Simulation summary

GGA-PBEsol gives BN in F-43m (biaxially strained by -1% in the (111) plane) a calculated smallest direct gap of 8.614 eV. Experiment gives BN (hexagonal (h-BN), P63/mmc) a smallest direct gap of 6.4 eV (film, 300 K, photocurrent spectroscopy).
rev-vdW-DF2 predicts that ScGe$_2$BiSe$_5$ in R3m (remark: doubtful: the gap is so narrow that the bands may be crossed or inverted) has a calculated smallest direct gap of 0.446 eV.